Simulation summary

When the (111) surface of Ru2P (Fm-3m) (12.7 Å film) is calculated with DFT (LDA), the E_vac − E_F is 4.97 eV.
We ran r2SCAN+SOC on the (0001) facet of hexagonal close-packed Lu (13.4 Å thick) and found that its E_vac − E_F is 3.47 eV. Experimentally, Lu (hcp, P63/mmc) has a work function of 3.3 eV.
We ran WC on the (110) facet of B2 ZnTi (Pm-3m) (8.8 Å thick) and found that its E_vac − E_F is 4.62 eV.
When the (110) surface of PdBiSb (P-1) (9.4 Å film) is calculated with DFT-PBE, the E_vac − E_F is 3.83 eV.
We ran DFT (LDA) on the (100) facet of Mn2CaGe2 (I4/mmm) (7.9 Å thick) and found that its E_vac − E_F is 3.88 eV.
We ran DFT-PBE on the (10-10) facet of anti-NiAs-type NbN (10.3 Å thick) and found that its E_vac − E_F is 3.69 eV. When NbN (phase not stated) is measured, the work function is 3.92 eV.
We ran WC on the (110) facet of Ru2VTa (P4/mmm) (10.3 Å thick) and found that its E_vac − E_F is 4.72 eV.
When a nanosheet of β-H2CoO2 (3-layer stack) is calculated with rev-vdW-DF2, the E_vac − E_F is 2.25 eV.
When the (100) facet of Fe2BaPAs (I4mm) (5.8 Å thick) is calculated with RPBE (remark: doubtful), the E_vac − E_F is 3.06 eV.
We ran DFT (LDA) on the (111) facet of fluorite-type CoSi2 (Fm-3m) (6.2 Å thick) and found that its E_vac − E_F is 5.25 eV. When CoSi2 (Fm-3m) is measured, the work function is 4.77 eV (photoemission in ultrahigh vacuum).
We ran DFT (LDA) on a (001) surface slab of Al (thickness ~10 Å, Ag replacing the outermost Al atoms) and found that its E_vac − E_F is 4.65 eV.
When a nanosheet of ReMoW2S8 is calculated with DFT-PBEsol, the E_vac − E_F is 4.06 eV.